Formula; Space group; Case; observed; Method; Remark; Result
SiSn; #156; (0001) in-plane biaxial strain of -1%; -; GFN1-xTB (tight binding); -; "elastic strain energy 1.529 meV atom⁻¹; average in-plane stress (tensile positive) -0.967 GPa"
PtNi3SiGe3; #6; uniaxial [001] strain of -0.8%; -; GGA-PBEsol; -; "N(E) within ~0.2 eV of EF 0.305 states/eV per atom; elastic strain energy 0.397 meV atom⁻¹; σ (uniaxial, tension positive) -1.135 GPa"
Na3YBr6 (sodium yttrium bromide); #225; -; -; MACE-MPA-0 (machine-learned potential); -; atomic volume 36 Å3/atom
InAlP2; #115; (001) in-plane biaxial strain of -1.5%; -; GGA-PBEsol; without LO-TO splitting; maximum zone-center phonon frequency (no LO-TO splitting) 420 cm-1
alpha-elemental bismuth; -; -; volume = 34.99 Å³/atom (4 K, diffraction); r²SCAN; -; atomic volume 37 Å3/atom
MnBi2Se2Te2; #160; (0001) in-plane biaxial strain of +2%; -; rev-vdW-DF2; -; "largest on-site spin moment 4.221 Bohr magnetons; elastic strain energy 5.036 meV atom⁻¹; average in-plane stress (tensile positive) 1.410 GPa"
TaNbN2; #187; -; -; MACE-MPA-0 (machine-learned potential); -; "stiffness matrix element C44 124.2 GPa; Poisson's ratio (Hill) 0.311; longitudinal sound velocity vl (polycrystalline) 7.444 km/s; polycrystalline transverse sound velocity 3.898 km/s; elastic Debye temperature θD 585.2 K"
KScHf2O6; #123; -; -; PBE+rVV10L; -; atomic volume 13 Å3/atom
Y6InGaN8; #12; -; -; SevenNet-l3i5 (machine-learned potential); -; compression modulus 171 GPa
WSTe; #164; (0001) biaxial strain, ε∥ = -2.25%, ε⊥ = 0; -; PBE+D3(BJ); -; "average nearest-neighbor distance 2.508 Å; d_min(W–first shell) 2.409 Å; largest W–ligand distance in the first coordination shell 2.706 Å"
YTiO3; #221; -; -; GGA-PBE; -; "D_calc 5.224 g/cm^3; average nearest-neighbor distance 2.104 Å; a-axis length 3.887 Å; mean distance d_avg of the 6 nearest atoms from the Ti site 1.944 Å"
NaInBr4; #156; uniaxial [11-20] strain of -1%; -; PBE+D3(BJ); -; "elastic strain energy 0.176 meV atom⁻¹; σ (uniaxial, tension positive) -0.198 GPa"
Bi2Sb2Se3Te3; -; isolated sheet; -; GGA-PBEsol; -; "a-axis length 4.163 Å; b-axis lattice constant 7.217 Å; average nearest-neighbor distance 2.911 Å; vertical distance between the top and bottom atoms 7.303 Å"
Cu2InAlO4; P-3m1; -; -; WC; -; me* 0.49 m_0
AgCrP2Se6; -; isolated sheet; -; HSE; -; theoretical Eg 1.9 eV
Si3GeO8; #5; strained +2.25% in shear between [010] and [001]; -; PET-OMat-S+D3(BJ) (machine-learned potential); -; "elastic strain energy 1.327 meV atom⁻¹; shear stress component 1.332 GPa"